First-principles data

## MnP-type PtGe
HSE06 results
cell volume per atom: 16 Å3/atom
measured: volume 16.08 Å³/atom (diffraction)

## tetragonal BiOCl in P4/nmm
revPBE+D3 results
highest zone-center phonon frequency with LO-TO splitting: 518 cm^-1

## chalcopyrite GaCuSe2
GGA-PBEsol results
ΔH_f: -0.5 eV/atom
measured: formation enthalpy -316.6 kJ/mol, or -0.8203 eV/atom

## Hg3Se2Br2 in C2/m
r2SCAN+D4 results
unit-cell edge length a: 17.678 Å
b-axis lattice constant: 9.422 Å
cell length c: 9.888 Å
beta: 90.57 deg
measured: a = 17.529, b = 9.408, c = 9.775 Å (on the paper's own axes)

## layered CoLiO2 in R-3m
r²SCAN results
cell volume per atom: 8 Å3/atom
measured: volume 8.04 Å³/atom (298 K, diffraction)

## sphalerite ZnSe
r2SCAN0 results
unit-cell edge length a: 5.664 Å
measured: a = 5.667 Å (cubic)

## orthorhombic InSmBa2Se5 in Cmc21
r2SCANh results
cell volume per atom: 31 Å3/atom
measured: volume 29.67 Å³/atom (153 K, diffraction)

## ferroelectric NbLiO3
r²SCAN results
remark: of the electrons alone, at long wavelengths
n: 2.21
birefringence: 0.0575
measured: refractive index 2.31 (average index), size of the birefringence 0.0898 (single crystal, at 650 nm)

## orthorhombic EuF3
PBE+D3 results
magnetic moment: 1.5 μ_B/atom

## cubic Mg2Ge
MACE-MPA-0 (a learned potential that was trained on PBE), at its own relaxed structure and not DFT's results
ΔH_f: -0.3 eV/atom
measured: formation enthalpy -115.2 kJ/mol, or -0.398 eV/atom (cubic, 298 K)

## 2H-MoSe2, geometry: r2SCAN-rVV10
B3LYP results
remark: it relaxed far from the starting structure
calculated VBM–CBM gap: 1.8 eV
measured: band gap 1.1 eV (indirect)

## 312 MAX phase Ti3GeC2
PBE+D3 results
remark: without LO-TO splitting
maximum zone-center phonon frequency (no LO-TO splitting): 683 cm^-1
measured: highest zone-centre phonon 664 cm⁻¹ (highest Raman-active mode, A1g, Raman spectroscopy)

## NaYbS2 in R-3m
r²SCAN results
remark: in a magnetic state that probably isn't this functional's lowest, since another run in it finds one of lower formation energy
cell volume per atom: 22 Å3/atom
measured: volume 22.07 Å³/atom (diffraction)

## tetragonal spinel NbZnLiO4 in P4322
r2SCAN+D3 results
electronic contribution to the dielectric constant: 4.23

## Mn2CaO4 marokite
r2SCAN0 results
Mn spin moment: 3.32 μB
measured: ordered moment 3.6 μB (orthorhombic, for Mn, 4.2 K)

## alpha-WCl6
revPBE+D3 results
unit-cell edge length a: 6.057 Å
cell length c: 16.693 Å
measured: a = 6.088, c = 16.68 Å (α)